First-principles data

| Crystal | Space group | Case | Method | Remark | Result | lab value |
|---|---|---|---|---|---|---|
| ordered NaCaAs0.5P0.5 | P-4m2 | - | DFT (PBEsol) | - | maximum phonon frequency at Γ (simulation cell) 249.1 cm⁻¹; formation energy referenced to the F-43m phases of NaCaP and NaCaAs 1.927 meV/atom | - |
| ScGe2NbO8 | I-4m2 | on the lattice of YGe2NbO8 | DFT (r2SCAN) | - | average nearest-neighbor distance ⟨dNN⟩ 1.827 Å; ⟨dNN⟩ (Sc site, 8-fold coordination) 2.264 Å | - |
| In2AlN3 | P-3m1 | +2.4% biaxial strain in the (0001) plane | GLLB-SC | - | theoretical bandgap 1.64 eV | - |
| Pd2Cl5F3 | Cm | -2.4% biaxial strain in the (001) plane | PBE0 | - | theoretical lowest direct band-gap energy E_dir 2.059 eV | - |
| Ti3Zn2Ga | Cmmm | - | MACE-MPA-0 (machine-learned potential) | - | bulk elastic modulus 122 GPa | - |
| ZrSc2Al9 | P-3m1 | - | HSEsol | doubtful: it includes the strain energy of another functional's geometry | formation energy referenced to the Pm-3m phases of ScAl3 and ZrAl3 -1.95 meV/atom | - |
| SnGaSr2 | Amm2 | - | SevenNet-l3i5 (machine-learned potential) | - | enthalpy of formation -0.58 eV/atom | - |
| ZnBe3Se4 | P-43m | - | DD-RSH-CAM | - | theoretical lowest direct band-gap energy E_dir 4.026 eV | - |
| ordered Hf0.5Zr0.5SiO4 | I-4m2 | - | DFT (PBEsol) | - | average high-frequency dielectric constant 4.095; orientationally averaged refractive index in the long-wavelength limit 2.024; birefringence (ne − no) 0.057 | - |
| CuRu4Nb3 | I4/mmm | - | r2SCAN+SOC | - | enthalpy of formation -0.28 eV/atom | - |
| AlV6Ge | Pm-3 | - | hybrid DFT (HSE06) | - | enthalpy of formation -0.32 eV/atom | - |
| Ga2GeSe | I-42d | on the lattice of Ga2GeS | DFT (r2SCAN) | - | average nearest-neighbor distance ⟨dNN⟩ 2.399 Å; ⟨dNN⟩ (Se site, 4-fold coordination) 2.494 Å | - |
| 3R-molybdenum(IV) selenide | - | -1% uniaxial strain along [11-20] | HSE06+D3 | - | average volume per atom 20.0 Å³ per atom | - |
| InPbSb2 | R-3m | - | DFT-LDA | - | density of states N(E) averaged over approximately EF ± 0.2 eV 0.592 states/eV per atom; mean Fermi velocity ⟨vF⟩ 9.120 10⁵ m/s | - |
| Cu2BaS2 | I41/amd | -3% biaxial strain in the (001) plane, other dimensions held | hybrid DFT (HSE06) | - | theoretical lowest direct band-gap energy E_dir 2.618 eV | unstrained Cu2BaS2 (α, Pnma): band gap 2.3 eV |
| SnCdCu2SeTe3 | Cm | +3% uniaxial strain along [010], other dimensions held | DFT-LDA | - | density of states N(E) averaged over approximately EF ± 0.2 eV 0.056 states/eV per atom; strain energy Es 6.949 meV/atom; axial stress under uniaxial loading (tensile positive) 2.633 GPa | - |
| ZnBaTe2O7 | Ama2 | -1% biaxial strain in the (001) plane | hybrid DFT (HSE06) | - | average volume per atom 14.1 Å³ per atom | unstrained ZnBaTe2O7 (Ama2): volume 14.12 Å³/atom (296 K, diffraction) |
| Ta6C5 | C2/m | +2% biaxial strain in the (001) plane | hybrid DFT (HSE06) | - | density of states N(E) averaged over approximately EF ± 0.4 eV 0.271 states/eV per atom; strain energy Es 16.11 meV/atom; direction-averaged in-plane stress σip (positive for tension) 10.56 GPa | - |
| CuPd2Fe | P4/mmm | -0.75% uniaxial strain along [001] | PBEsol+SOC | - | density of states N(E) averaged over approximately EF ± 0.2 eV 0.720 states/eV per atom; maximum site-projected spin moment 3.025 μB; maximum absolute site-resolved orbital moment m_orb 0.074 μB | - |
| PbNiZr2 | P21/m | - | DFT (PBEsol) | - | density of states N(E) averaged over approximately EF ± 0.2 eV 1.064 states/eV per atom; G_VRH 38.38 GPa; E_Hill 103.7 GPa; Poisson's ratio (Hill) 0.350; vL (polycrystal) 4.248 km/s; polycrystalline transverse sound velocity 2.038 km/s | - |
| ordered MgS0.2Te0.8 | Imm2 | - | hybrid DFT (HSE06) | - | theoretical bandgap 2.83 eV | - |
| AlK2LiCl6 | Fm-3m | - | LDA (VWN) | doubtful: the result may owe much to the strain of another method's geometry | theoretical bandgap 3.90 eV | - |
| AgGeNO | Pmc21 | - | DFT (PBEsol) | - | average volume per atom 14.8 Å³ per atom | - |
| Zr2S | P-3m1 | - | DFT (r2SCAN) | - | average volume per atom 20.3 Å³ per atom | - |
| SnHgSe | Cmme | +2% biaxial strain in the (001) plane | DFT-LDA | - | average volume per atom 25.7 Å³ per atom | - |
| Sn2P2TeSe | Imm2 | - | MS2 | doubtful: it includes the strain energy of another functional's geometry | enthalpy of formation 0.14 eV/atom | - |
| TiVSiC3 | P3m1 | +2.4% shear strain between [11-20] and [1-100] | DFT (PBEsol) | - | lowest zone-center optical phonon frequency (negative if imaginary) 96.30 cm⁻¹ | - |
| elemental selenium (Se) | P3121 | +2.25% shear strain between [11-20] and [0001] | vdW-DF2 | - | theoretical bandgap 0.59 eV | unstrained Se (hexagonal selenium, P3121): band gap 1.8 eV (quoted experimental value) |
| ordered SnPtS3.5Te0.5 | Cm | - | SCAN+rVV10 | - | conduction-band effective mass 0.40 m_e | - |
| Zn2ZrSc | Fm-3m | - | DFT-LDA | - | average volume per atom 17.0 Å³ per atom | - |
| Ag3ScCa2 | P4/mmm | - | PET-OMat-S (machine-learned potential) | - | bulk elastic modulus 46 GPa | - |
| AlZrSr2O6 | Fm-3m | - | DFT (r2SCAN) | - | Poisson's ratio (Hill) 0.266; vL (polycrystal) 7.474 km/s; polycrystalline transverse sound velocity 4.219 km/s; Debye temperature ΘD from the average sound velocity 602.2 K | - |